Simulation summary

When Ta2S5 (I4/mmm) is calculated with GGA-PBEsol, the formation enthalpy is -0.55 eV atom⁻¹.
We ran PBE+D3(BJ) on cubic zinc sulphide (+1.5% biaxial strain in the (110) plane) and found that its average high-frequency dielectric constant is 5.929 and its long-wavelength index of refraction (isotropic average) is 2.435. In the lab, unstrained ZnS (cubic, F-43m) shows an electronic permittivity of 5.13. In the lab, unstrained ZnS (sphalerite, F-43m) shows a refractive index of 2.37 (at 589 nm, mineral).
When Mg3Zn3S5Se (No. 156) is calculated with GGA-PBEsol, the V/N is 21.4 A^3/atom.
When GeSiO4 (P21/c) (+2.25% uniaxial strain along [001]) is calculated with PET-MAD-S 1.6+D3(BJ) (machine-learned potential), the V/N is 8.6 A^3/atom.
When wurtzite GaN (P63mc) is calculated with GW (G0W0@PBE), the computed bandgap energy is 2.54 eV. In the lab, it shows a band gap of 3.39 eV (300 K).
When W2Re2SeTe7 (Pm) is calculated with optB88-vdW, the average DOS within approximately ±0.4 eV of the Fermi level is 0.462 states/eV per atom.
When Sc3Ga2AlN6 (Cm) (-0.8% biaxial strain in the (100) plane) is calculated with GGA-PBEsol, the hole effective mass m_h* harmonically averaged over directions is 0.831 m_0.
We ran PET-MAD-S 1.6 (machine-learned potential) on zinc-blende ZnO (at 3 GPa) and found that its V/N is 11.6 A^3/atom. In the lab, ZnO (P63mc) at ambient pressure shows a volume of 11.90 Å³/atom (293 K, diffraction).
When beta-cristobalite silica (No. 227) (+1% biaxial strain in the (110) plane) is calculated with PW91, the V/N is 17.8 A^3/atom. As measured, unstrained SiO2 (Fd-3m) has a volume of 15.04 Å³/atom (diffraction).
When Al4PAs2Sb (No. 38) is calculated with PBE0, the computed bandgap energy is 1.99 eV.
We ran r2SCAN meta-GGA on Ru6Ge2Si (No. 174) and found that its average DOS within approximately ±0.2 eV of the Fermi level is 0.714 states/eV per atom.
We ran DFT-LDA on LaMn2SbBi (P3m1) and found that its average DOS within approximately ±0.2 eV of the Fermi level is 0.680 states/eV per atom, its spin polarization near E_F is 6.86 % and its maximum local spin moment is 3.313 Bohr magnetons.
We ran PET-MAD-S 1.6 (machine-learned potential) on SrCaAsBr (P4/mmm) (remark: without LO-TO splitting) and found that its highest Γ-point phonon frequency is 182 cm-1.
We ran GGA-PBE on a 2D form of SnNb2Se6 (remark: doubtful) and found that its average DOS within approximately ±0.2 eV of the Fermi level is 0.317 states/eV per atom.
We ran rVV10 on Mo2S2SeTe (P3m1) (+1% biaxial strain in the (0001) plane) (remark: without LO-TO splitting) and found that its highest Γ-point phonon frequency is 402 cm-1.
We ran GFN1-xTB (tight binding) on In3Ga3Al2N8 (No. 8) (-1.5% biaxial strain in the (100) plane) and found that its V/N is 14.1 A^3/atom.
We ran GGA-PBE on delta′-dititanium nitride (No. 141) (+1.6% biaxial strain in the (001) plane) and found that its unit-cell parameter a is 4.215 Å, its unit-cell parameter c is 8.789 Å, its crystallographic density D_x is 4.668 g/cc, its average nearest-neighbor distance is 2.039 Å, its shortest center-to-vertex distance in the N coordination polyhedron is 2.039 Å and its maximum distance from N to its first-shell neighbors is 2.113 Å. Measurements on unstrained Ti2N (P42/mnm) find a density of 4.91 g/cm³ (X-ray density). Measurements on unstrained Ti2N (α, tetragonal, I41/amd) find a = 4.14, c = 8.805 Å.
When Fe6CoPd (No. 38) is calculated with EAM (force field), the V/N is 11.9 A^3/atom.
When WMoS3Te (No. 44) (-2.25% biaxial strain in the (010) plane) is calculated with PBE+D3(BJ), the V/N is 18.5 A^3/atom.
When ScTaO4 (scandium tantalate) (No. 115) is calculated with r2SCAN meta-GGA, the computed min. direct gap is 3.298 eV.
When BiIn2GaSe6 (No. 146) (+1.8% shear strain between [11-20] and [0001]) is calculated with PBE0@PBE (remark: doubtful: the k-points may have missed a band edge, or a crossing of bands), the computed bandgap energy is 1.73 eV.
We ran GGA-PBE on AgCuS (silver copper sulfide) (No. 63) (+3% biaxial strain in the (001) plane, other dimensions held) and found that its strain energy is 14.24 meV/atom and its average in-plane stress (σ_xx + σ_yy)/2 (tensile > 0) is 3.774 GPa.
We ran WC on CrN (chromium nitride) (No. 139) and found that its maximum local spin moment is 2.049 Bohr magnetons. As measured, CrN (orthorhombic antiferromagnetic, Pnma) has an ordered moment of 2.36 μB (for Cr, neutron diffraction).
When LaYAl2O6 (No. 121) (+1% uniaxial strain along [001]) is calculated with GGA-PBEsol, the average transverse strain is -0.304 %.
We ran GGA-PBE on ScBiFe2O6 (No. 146) and found that its unit-cell parameter a is 5.414 Å, its unit-cell parameter c is 14.09 Å, its crystallographic density D_x is 6.431 g/cc and its average nearest-neighbor distance is 2.016 Å.
When ordered In0.5Ga0.5N (No. 8) (+2.4% biaxial strain in the (010) plane) is calculated with GGA-PBEsol (remark: doubtful: the gap is so narrow that the bands may be crossed or inverted), the computed min. direct gap is 0.130 eV. When In0.5Ga0.5N (alloy, wurtzite, P63mc) is measured, the band gap is 1.75 eV (film, 295 K, optical absorption).
When Li2CO3 (P63/mcm) is calculated with GGA-PBE, the unit-cell parameter a is 4.642 Å, the unit-cell parameter c is 5.371 Å, the crystallographic density D_x is 2.448 g/cc and the average nearest-neighbor distance is 1.587 Å. Experimentally, Li2CO3 (monoclinic, C2/c) has a density of 2.11 g/cm³ (298 K).
We ran GGA-PBE on Ga6AsN5 (No. 157) and found that its V/N is 13.3 A^3/atom.
We ran PET-OMat-S (machine-learned potential) on L12 LaPd3 and found that its formation enthalpy is -0.81 eV atom⁻¹.
When alpha-cobalt (No. 194) (at 20 GPa) is calculated with r2SCAN meta-GGA, the magnetic moment per atom is 1.68 Bohr magnetons per atom. In experiments on Co (P63/mmc) at ambient pressure, the saturation moment per atom is 1.7 μB (0 K).
When Mg2ZnO3 (No. 164) (-0.8% biaxial strain in the (0001) plane) is calculated with PET-OMat-S (machine-learned potential), the V/N is 9.7 A^3/atom.
When Au3CuSn4 (No. 10) is calculated with PBEsol+D3(BJ), the average DOS within approximately ±0.2 eV of the Fermi level is 0.337 states/eV per atom.